DFT results

Experimentally, GaN (P63mc) has a volume of 11.52 Å³/atom (diffraction).
Q: What does GFN1-xTB (tight binding) give for wurtzite gallium mononitride?
A: The volume is 13.0 Å3/atom.

Task: estimate the EAM (force field) result for rhombohedral TaWMo₃Cu (R3m).
Answer: volume 16.1 Å3/atom

Q: What does DFT-r2SCAN give for tetragonal calcium disulphide (I4/mmm)?
A: The volume is 24.3 Å3/atom.

Experiment gives AlCu (C2/m) a volume of 14.03 Å³/atom (diffraction).
Task: estimate the EAM (force field) result for triclinic AlCu (P1̄).
Answer: volume 13.4 Å3/atom

Task: estimate the PET-OMAD-S+D3(BJ) (machine-learned potential) result for rhombohedral CdZnSe₂ (R3m) ((0001)-plane biaxial strain: +2%).
Answer: volume 25.0 Å3/atom

Q: What does Stillinger-Weber (force field) give for rhombohedral Zn₅SSe₂Te₂ (R3m)?
A: The volume is 24.6 Å3/atom.

Experimentally, GaAs (F-43m) has a volume of 22.59 Å³/atom (diffraction).
Q: What does bond-order (force field) give for wurtzite gallium monoarsenide (P6₃mc)?
A: The volume is 22.7 Å3/atom.

Q: What does r2SCAN+D3(BJ)-ATM give for cubic NaBaTiBiO₆ (F4̄3m) (under an applied pressure of 6 GPa)?
A: The volume is 12.7 Å3/atom.

Q: What does rev-vdW-DF2 give for monoclinic Ge₄SSe₃ (Pm) (-1% strain applied along the [100] axis)?
A: The volume is 22.9 Å3/atom.

Task: estimate the PET-OMAD-S (machine-learned potential) result for monoclinic Ge₆SSe₂Te₃ (C2/m).
Answer: volume 23.1 Å3/atom

Q: What does DFT-PBEsol give for tetragonal RbPb₂I₅ (I4/mcm) ((110)-plane biaxial strain: +2.25%)?
A: The volume is 39.3 Å3/atom.

Q: What does GFN1-xTB (tight binding) give for orthorhombic GaB₃N₃As (Pmm2)?
A: The volume is 11.9 Å3/atom.

Q: What does PET-OMAD-S+D3(BJ) (machine-learned potential) give for monoclinic selenium disulphide (C2) (P1 site ordering, fraction of unlike pairs = 67%) (remark: doubtful: it relaxed to a cell whose proportions differ from the given one's by over 8%)?
A: The volume is 20.8 Å3/atom.

Task: estimate the DFT-PBEsol result for rhombohedral Ga₂ScInO₆ (R3).
Answer: volume 10.9 Å3/atom

Task: estimate the DFT-r2SCAN result for hexagonal Cu₂SnBi (P6̄m2).
Answer: volume 20.1 Å3/atom

Q: What does TPSS give for orthorhombic BaSrHfTiO₆ (Pmm2)?
A: The volume is 13.5 Å3/atom.

Q: What does DFT (LDA) give for orthorhombic SiGe (Pmma)?
A: The volume is 20.6 Å3/atom.

Q: What does optB88-vdW give for tetragonal CaCdPF (P4/nmm)?
A: The volume is 18.6 Å3/atom.

Task: estimate the PBE+D3 result for orthorhombic PbHgSSe (Pmm2) (under an applied pressure of 1.5 GPa) (remark: doubtful).
Answer: volume 24.5 Å3/atom

Q: What does DFT-r2SCAN give for Zr2TaNbN4 (Pmm2) (+2% biaxial strain in the (001) plane)?
A: The volume is 11.6 Å3/atom.

Task: estimate the DFT-PBEsol result for hexagonal Hf₆ReGa₂ (P6̄2m).
Answer: volume 19.3 Å3/atom

Task: estimate the PET-OMat-S (machine-learned potential) result for rhombohedral NiCu₄Al₂ (R3m) ((0001)-plane biaxial strain: +1.5%).
Answer: volume 12.8 Å3/atom

Q: What does DFT-PBEsol give for monoclinic copper germanium sulphide?
A: The volume is 17.8 Å3/atom.

Experiment gives AgGa (Pm-3m) a volume of 15.94 Å³/atom (diffraction).
Task: estimate the DFT-PBEsol result for orthorhombic AgGa (Cmmm).
Answer: volume 16.7 Å3/atom